DFT results

* LiSc2Te4 in R-3m: r²SCAN calculated band-gap energy 0.00 eV
* Na8Au2Te5Cl30 in P-1, triclinic: HSE06 calculated band-gap energy 2.98 eV
* platinum hafnium oxide PtHfO4 in Cmmm, orthorhombic: HSE06 calculated band-gap energy 2.21 eV
* Ba3PbSn4O12 in R3m: DD-RSH-CAM with spin-orbit coupling calculated band-gap energy 3.77 eV
* TlNb3O6 in R-3: HSE06 calculated band-gap energy 0.80 eV
* magnesium aluminum oxide in R3m, rhombohedral: HSE06 calculated band-gap energy 6.63 eV
* K7Sc15S18 in R-3: r²SCAN+rVV10 calculated band-gap energy 0.00 eV
* tetradymite-type Bi2Te2Se: HSE06 calculated band-gap energy 0.56 eV [measured: band gap = 0.3 eV]
* titanium pyroarsenate in P21/c, monoclinic: HSE06 calculated band-gap energy 4.78 eV
* titanium tin oxide TiSn2O4 in P42/mbc, tetragonal: HSE06 calculated band-gap energy 1.93 eV [measured: optical gap = 1.5 eV (roughly, the onset of the photovoltage, at an unstated temperature, by surface photovoltage spectroscopy, on a powder)]
* Pd8GeTe in P-4, tetragonal: r²SCAN+rVV10 calculated band-gap energy 0.00 eV
* strontium bismuth indium oxide Sr2BiInO6 in P21/c, monoclinic: HSE06 calculated band-gap energy 2.20 eV
* molybdenum manganese arsenide MoMn7As2 in P4mm, tetragonal: r²SCAN calculated band-gap energy 0.00 eV
* Cu3Sc2GaO6 in P63/mcm: HSE06 calculated band-gap energy 3.47 eV
* smithsonite (zinc(II) carbonate) in R-3c, rhombohedral: HSE06 calculated band-gap energy 5.86 eV
* Ag2SnTeSe2 in Cmc21, orthorhombic, treated as non-magnetic: r²SCAN+rVV10 calculated band-gap energy 0.25 eV
* mercury cadmium zinc oxide HgCd2ZnO4 in P3m1, trigonal: HSE06 calculated band-gap energy 0.78 eV
* gallium vanadium oxide Ga3V5O12 in I212121, orthorhombic: r²SCAN+U calculated band-gap energy 0.65 eV
* Na5WSbS8 in I-4, tetragonal: HSE06 calculated band-gap energy 2.71 eV
* AuPaN2 in R-3m: HSE06 calculated band-gap energy 2.62 eV
* barium calcium tin telluride Ba2CaSnTe4 in Pmc21, orthorhombic: HSE06 calculated band-gap energy 1.99 eV
* Ca5H2Si2O8 in P21/c, monoclinic: HSE06 calculated band-gap energy 5.90 eV
* GaSb3O6(PO4)2 in R-3m: DD-RSH-CAM with spin-orbit coupling calculated band-gap energy 6.30 eV
* Sc-Fe-Al compound Sc6Fe2Al in Immm, orthorhombic: r²SCAN calculated band-gap energy 0.00 eV
* palladium tin fluoride PdSnF8 in P-1, triclinic: HSE06 calculated band-gap energy 3.52 eV
* trisodium arsenide in P63/m, hexagonal: HSE06 calculated band-gap energy 0.00 eV
* potassium yttrium niobium chloride KYNb2Cl12 in P4/mcc, tetragonal: HSE06 calculated band-gap energy 2.56 eV
* W3SeS5 in Cc, monoclinic: HSE06 with spin-orbit coupling calculated band-gap energy 1.48 eV
* TaO2F in P6/mmm: HSE06 calculated band-gap energy 4.55 eV [measured: TaO2F (perovskite-type with empty A site, Pm-3m): band gap = 4.1 eV (powder, diffuse reflectance)]
* Ta2Te2O11 in P21/c: HSE06 calculated band-gap energy 2.84 eV
* Cs2PdSi5Se4S8 in I4/mcm: HSE06 calculated band-gap energy 3.04 eV
* nickel aluminum oxide Ni6Al2O9 in R-3, rhombohedral: HSE06 calculated band-gap energy 4.99 eV